First-principles data

formula, space group, case, method, remark, result, measured
TbAg₂Ga, "Fm3̄m, No. 225", -2.4% uniaxial strain along [001], GGA-PBEsol, -, density 9.662 g/cm³; mean distance to the nearest neighbour 2.917 Å; shortest distance from Ga to its first shell of neighbours 2.917 Å; longest distance from Ga to its first shell of neighbours 2.917 Å; mean transverse strain 1.112 %, -
dilithium chromate (Li₂CrO₄), "Cmcm, No. 63", -, LDA+U, -, calculated smallest direct gap 2.586 eV, -
BaSrOSe, "P4/mmm, No. 123", on the lattice of BaSrOS, MS2, doubtful, hole mass (harmonic mean over directions) 1.163 m_e, -
Sr2NiMoO6, I4/m, -, PBE0, not the ground state, largest spin moment on one atom 1.728 μB, "ordered moment = 1.92 μB (for Ni, 2 K, neutron powder diffraction)"
HfZr₃Si₄S₄, "I4mm, No. 107", -, MACE-MPA-0 (machine-learned potential), -, energy of formation -1.20 eV/atom, -
Sc₂AlN₃, "P3̄m1, No. 164", -, GGA-PBE, -, lattice constant a 3.105 Å; lattice constant c 7.554 Å; density 4.184 g/cm³; mean distance to the nearest neighbour 2.174 Å, -
Ge₇Si₃, "R3m, No. 160", -, HSEsol, -, calculated band gap 0.94 eV, -
Fe₃PtNi₃, "R3m, No. 160", -1.2% biaxial strain in the (0001) plane, DFT-LDA, -, density of states within about 0.2 eV of the Fermi level 0.955 states/eV per atom; spin polarisation near the Fermi level -61.39 %; largest spin moment on one atom 2.694 μB, -
Cd3ZnSe4, P3m1, +3% uniaxial strain along [11-20], Stillinger-Weber (force field), -, volume 26.7 Å³/atom, -
Fe₃Co₃Mg₂C₂, "P4mm, No. 99", -0.5% uniaxial strain along [110], DFT-LDA, -, density of states within about 0.2 eV of the Fermi level 0.811 states/eV per atom; spin polarisation near the Fermi level -59.59 %; largest spin moment on one atom 1.348 μB, -
CuTaS3, Pnma, -, SevenNet-0 (machine-learned potential), -, volume 20.2 Å³/atom, volume = 19.80 Å³/atom (diffraction)
CsYO₂, "P6₃/mmc, No. 194", -, mBJ, -, calculated smallest direct gap 4.013 eV, -
rock-salt scandium(III) nitride, "Fm3̄m, No. 225", +1.6% biaxial strain in the (001) plane, PET-MAD-S 1.6 (machine-learned potential), -, "energy relative to the unstrained cell 7.792 meV/atom; mean in-plane stress, positive in tension 6.723 GPa", -
CdV₂Se₄, "Fd3̄m, No. 227", -, WC, -, density of states within about 0.4 eV of the Fermi level 0.834 states/eV per atom; spin polarisation near the Fermi level 98.86 %; largest spin moment on one atom 2.139 μB, -
W₃SiC₄, "P4̄3m, No. 215", -, GGA-PBEsol, -, energy of formation 0.49 eV/atom, -
Ni₂InSn, "Fm3̄m, No. 225", +2% biaxial strain in the (001) plane, vdW-DF-cx, -, volume 15.5 Å³/atom, -
Cu₄BiAs₃S₄, "Pm, No. 6", -, PW91, doubtful: it includes the strain energy of another functional's geometry, energy of formation -0.16 eV/atom, -
BiSbSeTe₂, "P2₁/m, No. 11", -, PBE+D3(BJ), -, energy of formation -0.25 eV/atom, -
β-trisilicon tetranitride, "P6₃/m, No. 176", "+2% biaxial strain in the (10-10) plane, other dimensions held", HSE06@PBE, -, calculated smallest direct gap 5.760 eV, "unstrained Si3N4 (cubic spinel, Fd-3m): band gap = 4.8 eV (powder, soft X-ray absorption and emission spectroscopy)"
In₃PAs₂, "Imm2, No. 44", -, GFN1-xTB (tight binding), -, volume 27.5 Å³/atom, -
PVO₄, "Cmmm, No. 65", "+2.4% biaxial strain in the (001) plane, other dimensions held", GGA-PBEsol, -, net moment 0.00 μB/atom, -
NbP, F-43m, -, WC, -, density of states within about 0.2 eV of the Fermi level 1.042 states/eV per atom; mean Fermi velocity 2.922 10⁵ m/s; energy relative to the I41md structure 1053 meV/atom, -
B1 sodium bromide, -, "-3.6% biaxial strain in the (001) plane, other dimensions held", HSE06@PBE, -, calculated band gap 5.55 eV, unstrained NaBr (Fm-3m): band gap = 7.1 eV
Ge₂SiN₄, "Cc, No. 9", -, GGA-PBEsol, -, shortest distance from N to its first shell of neighbours 1.745 Å; longest distance from N to its first shell of neighbours 1.875 Å, -
Pb6MgSe7, R-3m, -, r²SCAN, doubtful: it includes the strain energy of another functional's geometry, energy of formation -0.76 eV/atom, -
HfNbO₄, "P2₁, No. 4", -, DFT-LDA, -, volume 10.8 Å³/atom, -
Cd2In2O5, P63/mmc, -, GGA-PBE, -, volume 15.2 Å³/atom, -
Tl₆GaSb, "P6̄m2, No. 187", -, GGA-PBE, -, density of states within about 0.2 eV of the Fermi level 0.460 states/eV per atom, -
InGaP₂, "Pmn2₁, No. 31", -2% uniaxial strain along [100], GGA-PBEsol, -, longest distance from In to its first shell of neighbours 2.543 Å; mean transverse strain 0.493 %, -
WMo₃N₄, "P6̄m2, No. 187", -, PET-OMAD-S (machine-learned potential), -, shear modulus (Hill average) 195.3 GPa; Young's modulus (Hill average) 493.8 GPa; elastic constant C11 557.2 GPa; elastic constant C12 220.0 GPa; elastic constant C13 230.3 GPa; elastic constant C33 679.0 GPa, -
Zn₂InGaO₅, "P6₃/mmc, No. 194", -, GGA-PBE, -, calculated smallest direct gap 1.160 eV, "band gap = 3.23 eV (powder, optical gap)"
GeSiO₄, "Cmmm, No. 65", +0.8% biaxial strain in the (001) plane, r²SCAN, -, calculated band gap 3.77 eV, -